According to r²SCAN+rVV10, PdRb$_{4}$Br$_{2}$ (I$\bar{4}$2d, tetragonal) has a volume per atom of 37 Å³ per atom.

According to DFT-r2SCAN, H$_{3}$OPbI$_{3}$ (R3c, rhombohedral) has a volume per atom of 28 Å³ per atom.

According to r²SCAN+rVV10, SnGeSi$_{2}$H$_{2}$ (P3m1, trigonal) has a theoretical density of 3.71 g/cm^3 and an energy of cohesion of 3.52 eV atom⁻¹.

At the a calculation of effective masses (r²SCAN on HSE06+D3's structure, without spin-orbit coupling) level, CuBr-IV (P4/nmm, tetragonal) shows an average hole effective mass of 1.55 mₑ, a DOS effective mass of electrons m$_{de}$ of 0.26 mₑ, a minimum directional electron effective mass of 0.25 mₑ, an electron effective mass in the heaviest direction of 0.29 mₑ, an energy separation to the next conduction band at the CBM of 2.80 eV and a density of states effective mass of holes m$_{dh}$ of 2.64 mₑ. Measurements on CuBr (F-43m) find a hole mass of 1.4 m_e. Measurements on CuBr (cubic (Td), F-43m) find an electron mass of 0.25 m_e (single crystal).

At the r²SCAN+rVV10 level, GaTlAs$_{2}$ (Pmn2$_{1}$, orthorhombic) shows a formation energy of -0.2 eV atom⁻¹.

At the DFT-r2SCAN level, Ga$_{2}$BaAsH$_{2}$ (Cm, monoclinic) shows a theoretical E$_{gap}$ of 0.8 eV.

According to r²SCAN+rVV10, SbAsO$_{3}$ (Cc, monoclinic) (remark: without LO-TO splitting) has a highest Γ-point phonon frequency of 767 cm-1.

At the r²SCAN+rVV10 level, Na3BP2 (R-3c) shows a formation energy of -0.5 eV atom⁻¹.

At the r²SCAN, at 300 K with vibrations level, AlReSi (I4mm, tetragonal) shows a V(300 K) from r2SCAN with phonon contributions of 13.57 Å³ per atom.

According to DFT-r2SCAN, Y$_{2}$O$_{2}$CN$_{2}$ (P6$_{3}$/mmc, hexagonal) has a formation energy of -2.4 eV atom⁻¹.

At the r²SCAN+rVV10 level, ZnLiNaCl$_{4}$ (Pc, monoclinic) shows a volume per atom of 25 Å³ per atom.

According to r²SCAN+rVV10, KScSeS (P2/m) has a formation energy of -2.0 eV atom⁻¹.

At the DFT-r2SCAN level, La$_{2}$O$_{6}$C$_{4}$ (C2/m, monoclinic) shows a formation energy of -1.9 eV atom⁻¹.

According to DFT-r2SCAN, BeCs$_{3}$I$_{5}$ (I4/mcm, tetragonal) has a volume per atom of 47 Å³ per atom.

According to Boltzmann equation in PET-MAD, on a structure that the potential relaxed and DFT didn't, TaON (I41md) (temperature: 300) has a directionally averaged lattice contribution to the thermal conductivity at room temperature (MLFF + BTE) of 8.02 W m-1 K-1, a MLIP-BTE lattice thermal conductivity κ$_{L}$ in the best-conducting direction at room temperature of 10.48 W m-1 K-1, a smallest principal value of the MLIP-based BTE lattice thermal conductivity tensor at room temperature of 3.10 W m-1 K-1, a lattice thermal conductivity anisotropy ratio κ$_{max}$/κ$_{min}$ at room temperature (BTE, machine-learned potential) of 3.38, a MLIP-BTE average κ$_{lat}$ at room temperature with no isotope scattering of 8.02 W m-1 K-1 and an average phonon linewidth as a percentage of frequency at room temperature from a BTE calculation with a machine learning potential (MLP) of 3.5 %.

According to r²SCAN+rVV10, AlMnSi (Fdd2, orthorhombic) has a theoretical density of 4.97 g/cm^3, an energy relative to competing phases of 64 meV atom⁻¹ and an energy of cohesion of 4.29 eV atom⁻¹.

At the DFT-r2SCAN level, BiOF (R$\bar{3}$m, rhombohedral) shows a volume per atom of 15 Å³ per atom. As measured, BiOF (P4/nmm) has a volume of 14.66 Å³/atom (diffraction).

At the r²SCAN, for the best-conducting or the mean polarisation level, RuScB$_{2}$ (Pnma, orthorhombic) (wavelength: 633, thickness: 10) (remark: above a zero of ε1 at 0.27 eV that is too damped to count) shows a lowest plasmon energy (best-conducting or mean polarization) of 21.52 eV.

According to at 0 K, the Pockels tensor, TiSrN$_{2}$ (P4/nmm, tetragonal) has a max. clamped EO coefficient r$_{ij}$ of 0.00 pm/V, a clamped n³r/ε in the optimal direction (ε parallel to the applied field) of 0.00 pm/V and a largest product of refractive index cubed and clamped Pockels coefficient of 0.00 pm/V.

At the rev-vdW-DF2 level, Ag2SeO3 (P3) shows a formation energy of -0.5 eV atom⁻¹. Experiment gives Ag2SeO3 (P21/c) a formation enthalpy of -365.26 kJ/mol.

At the DFT-r2SCAN level, Sm$_{2}$OSF$_{2}$ (P6$_{3}$/m, hexagonal) shows a volume per atom of 16 Å³ per atom.

According to DFT-r2SCAN, La2EuAl2O7 (I4/mmm) has a formation energy of -3.5 eV atom⁻¹.

At the DFT-HSE06 level, ScTeCl (Cmcm, orthorhombic) shows a theoretical smallest direct band-gap energy E$_{g}$,dir of 1.51 eV.

At the DFT-HSE06 level, KLuO2 (R-3m) shows a volume per atom of 15 Å³ per atom.

At the r²SCAN+D4 level, BiI$_{2}$Br (Pnma, orthorhombic) shows a theoretical smallest direct band-gap energy E$_{g}$,dir of 1.93 eV.

At the r²SCAN+D4 level, AlTeBr$_{3}$Cl$_{4}$ (R3, rhombohedral) shows a theoretical smallest direct band-gap energy E$_{g}$,dir of 3.23 eV.

At the DFT-r2SCAN level, RhNa$_{2}$Sb (F$\bar{4}$3m, cubic) shows a principal plasma energy ratio ħω_p,mid/ħω_p,max of 1, an average interband ε$_{2}$ from 800 to 2500 nm of 10.1, a spectrally averaged (700–1350 nm) volume-normalised absorption of a small nanosphere in water of 10.5 μm² per μm³ and a spectrally averaged (400–700 nm) volume-normalised absorption of a small nanosphere in water of 31.7 μm² per μm³.

At the DFT-r2SCAN level, CeNH (P4/nmm, tetragonal) shows a theoretical density of 5.99 g/cm^3, an energy relative to competing phases of 33 meV atom⁻¹ and an energy of cohesion of 4.86 eV atom⁻¹.

According to DFT-HSE06, scheelite-type TcAgO$_{4}$ has a theoretical smallest direct band-gap energy E$_{g}$,dir of 2.92 eV.

According to r²SCAN+D4, Bi2PtTeSe4 (P3m1) has a volume per atom of 27 Å³ per atom.

At the DFT-r2SCAN level, PdRhMg$_{2}$Sb$_{2}$ (P$\bar{4}$m2, tetragonal) shows a width of the transparency window above the lowest plasmon of 0.00 eV, a spectral width of the hyperbolic region of 0.00 eV, a C* of 31, a CIELAB L* of 68, an a* of 17 and a colour coordinate b* of 26.

According to DFT-HSE06, LiGeCl3 (P63) has a theoretical smallest direct band-gap energy E$_{g}$,dir of 4.83 eV.